Computed values

Ga3PtNb2 in P63/mmc was studied in r²SCAN, where its calculated energy band gap equals 0.00 eV.

Within r²SCAN, GaZrCu2 in P63/mmc is found to have a calculated energy band gap of 0.00 eV.

Within HSE, Co3Y in R-3m is found to have a calculated energy band gap of 0.00 eV.

In the lab, TlInS2 (monoclinic layered, C2/c) shows a band gap of 2.23 eV (300 K, optical measurements). TlInS2-III in P63/mmc was studied in HSE, where its calculated energy band gap equals 0.97 eV.

MgMnC2O6 in R-3 was studied in HSE, where its calculated energy band gap equals 5.65 eV.

HfK2Sb2O6 in P-3m1 was studied in r2SCAN+rVV10, where its calculated energy band gap equals 3.21 eV.

Cd3LiKO4 in Cm was studied in HSE, where its calculated energy band gap equals 2.04 eV.

Within HSE, Cr2GdCsO8 in P-3m1 is found to have a calculated energy band gap of 4.05 eV.

Within HSE, WTiZn2O6 in R3 is found to have a calculated energy band gap of 0.95 eV.

Within r2SCAN+rVV10, C22H10O4 in P-1 is found to have a calculated energy band gap of 1.90 eV.

Within HSE, Mn8MgSi10O30 in P1 is found to have a calculated energy band gap of 1.73 eV.

PtIr2Ni in Pmm2 was studied in r²SCAN, where its calculated energy band gap equals 0.00 eV.

Nb2Li6O7 in P-1 was studied in HSE, where its calculated energy band gap equals 1.29 eV.

C19H13Br2N3O2 in C2/c was studied in r2SCAN+rVV10, where its calculated energy band gap equals 2.77 eV.

Within HSE, RbEu2Br5 in I4/mcm is found to have a calculated energy band gap of 3.27 eV.

Within r²SCAN, Ni4CoTi5 in P4/mmm is found to have a calculated energy band gap of 0.00 eV.

Y4BiSb2As in P2/m was studied in r2SCAN+rVV10, where its calculated energy band gap equals 0.00 eV.

As measured, Ga2Te2Se (defect zincblende with ordered vacancy planes, F-43m) has a band gap of 1.22 eV (optical transmission and reflectance). Within HSE, Ga2Te2Se in Cc is found to have a calculated energy band gap of 1.12 eV.

PdRbCs2F6 in I4/mmm was studied in HSE, where its calculated energy band gap equals 2.93 eV.

Within HSE, GaNa6F12 in R-3 is found to have a calculated energy band gap of 3.15 eV.

Pd3Se2S in P42/mbc was studied in HSE, where its calculated energy band gap equals 1.11 eV.

Lu2Ba2O5 in P4/mmm was studied in HSE, where its calculated energy band gap equals 3.43 eV.

SnInAg2S4 in Pmn21 was studied in HSE, where its calculated energy band gap equals 0.00 eV.

Within r²SCAN, Al4Ni2ScY in Amm2 is found to have a calculated energy band gap of 0.00 eV.

NpMgRb2S4 in P2/m was studied in HSE, where its calculated energy band gap equals 2.74 eV.

Within HSE, GeV2O4F2 in Pnma is found to have a calculated energy band gap of 3.14 eV.

Within r2SCAN+U, PtCu4O5 in P2/m is found to have a calculated energy band gap of 0.63 eV.

cobaltarthurite (CoFe2(AsO4)2(OH)2·4H2O) was studied in r2SCAN+U, where its calculated energy band gap equals 2.25 eV.

Within r²SCAN, Sr2Si3 in Cmcm is found to have a calculated energy band gap of 0.00 eV.

PtY2SrO5 in P4/mbm was studied in HSE, where its calculated energy band gap equals 4.26 eV.

MoRb2O2S2 in C2/c was studied in HSE, where its calculated energy band gap equals 2.91 eV.

Within HSE, InTl3K2Br6 in C2/m is found to have a calculated energy band gap of 2.80 eV.